GGA-PBE predicts that Ba₃In₂O₆ in #139 has a calculated smallest direct gap of 1.601 eV.
HSE gives scandium niobate in #115 (P = 6 GPa) a calculated smallest direct gap of 3.666 eV. When ScNbO4 (monoclinic wolframite-type, P2/c) at ambient pressure is measured, the band gap is 4.8 eV (powder, UV-vis diffuse reflectance).